| crystal | symmetry | case | measured | functional | calculated bandgap energy [eV] |
|---|---|---|---|---|---|
| In3GaP4 | Amm2 | - | In0.75Ga0.25P (P63mc): band gap = 1.6 eV (nanostructure, 10 K, photoluminescence assigned to band-to-band emission) | DFT (PBE) | 0.64 |
| Au3In4Sn2 | P-3m1 | +2.25% uniaxial strain along [0001], other dimensions held | - | DFT (PBEsol) | 0.00 |
| SiC | P3m1 | - | SiC (4H, P63mc): band gap = 3.2 eV (298 K) | hybrid DFT (HSE06) | 2.74 |
| CaTiO2Se | P3m1 | - | - | WC | 0.62 |
| ZrNbCrN3 | Imm2 | cell parameters taken from TaNbCrN3 | - | optB88-vdW | 0.00 |
| Pt3NiGe2Si2 | Pm | -4.5% biaxial strain in the (001) plane, other dimensions held | - | DFT (LDA) | 0.00 |
| In4SiO8 | C2/m | under an applied pressure of 3 GPa | - | DFT (PBEsol) | 1.30 |
| KCu7O4 | C2/m | - | - | DFT (PBE) | 0.78 |
| ordered Mg0.5Zn0.5O | Pmmn | biaxial ε∥ = +1%, (010) plane | Mg0.5Zn0.5O (alloy): band gap = 4.5 eV (film, metastable solid solution) | DFT (PBEsol) | 2.21 |
| ordered In0.75Ga0.25As | P-43m | - | In0.75Ga0.25As (alloy, F-43m): band gap = 0.57 eV (12 K, band-to-band photoluminescence peak) | hybrid DFT (HSE06) | 0.27 |
| Cd2InVO6 | C2/m | uniaxial strain ε = -1% along [001] | - | DFT (PBE) | 1.27 |
| AlBP2 | P3m1 | - | - | GW (G₀W₀@PBE) | 1.23 |
| CdS | P63mc | - | CdS (phase not stated): band gap = 2.4 eV (bulk crystal) | HSE06@PBE | 2.14 |
| strontium selenide | Fm-3m | [001]–[110] shear strain: +3.6% | unstrained SrSe (Fm-3m): band gap = 3.81 eV (single crystal, optical spectra) | GW (G₀W₀@PBE) | 3.29 |
| InGa3Se2S2 | P3m1 | - | - | PBE0@PBE | 2.39 |
| Sn7MgO8 | R3m | - | - | rSCAN | 0.81 |